Compound; Space group; Method; Computed bandgap [eV]; lab value
Cd3Zn2Te5; Cm; HSE06; 1.70; Zn0.40Cd0.60Te (alloy, F-43m): band gap 1.84 eV (film, 4.5 K, exciton photoluminescence plus binding energy)